r²SCAN run on Fe3Pd [R-3m] finished: net magnetization = 2.26 Bohr magnetons per atom
r2SCAN+U run on MgNi2(BO3)2 [Pnnm] finished: net magnetization = 0.00 Bohr magnetons per atom
r2SCANh run on Cd4GeS6 [Cc] finished: mean atomic volume = 23.8 Å³ per atom; vs experiment: volume = 23.09 Å³/atom (diffraction)
G₀W₀@r2SCAN run on IrTeCl [C2/m], start: r²SCAN finished: smallest direct quasiparticle gap from G0W0 on top of r2SCAN = 1.69 eV, energy of the minimum direct gap above E_g in r²SCAN-based G₀W₀ = 0.04 eV
r²SCAN run on ZrTiNi6 [R-3m] finished: formation energy per atom = -0.43 eV per atom
r²SCAN run on high-pressure hexagonal Li2CO3 finished: shear modulus G = 45.9 GPa, tensile modulus = 116 GPa
r²SCAN run on Ni4Co3MnO8 [R-3m] finished: density ρ = 6.58 g/cc, energy relative to competing phases = 73 meV atom⁻¹, cohesive energy E_c = 4.89 eV per atom
r2SCAN+rVV10, under hydrostatic pressure run on InAlP2 [I-42d] finished: bulk modulus from hydrostatic compression = 81 GPa
GGA-PBE run on CrMnB [Ima2] finished: density ρ = 7.19 g/cc, energy relative to competing phases = -8 meV atom⁻¹, cohesive energy E_c = 5.15 eV per atom, density of states at the Fermi level = 0.92 per eV per atom
r²SCAN run on Ra2IrO5 [P4/mmm] finished: mean atomic volume = 18.1 Å³ per atom
r²SCAN run on α-PbSnF4 finished: density ρ = 6.84 g/cc, energy relative to competing phases = 4 meV atom⁻¹, cohesive energy E_c = 4.09 eV per atom; vs experiment: density = 6.57 g/cm³ (tetragonal, X-ray density)
HSE run on Zr3N3SCl [R-3m] finished: computed smallest direct gap = 2.73 eV
r²SCAN run on MoMnOsGa [I-4m2] finished: computed E_gap = 0.00 eV
HSE run on NaAuC2 [P4/mmm] finished: computed E_gap = 1.79 eV
r²SCAN run on RbBaBr3 [Pnma] finished: formation energy per atom = -2.31 eV per atom
r²SCAN run on BaSrZr2O6 [Cmcm] finished: formation energy per atom = -3.58 eV per atom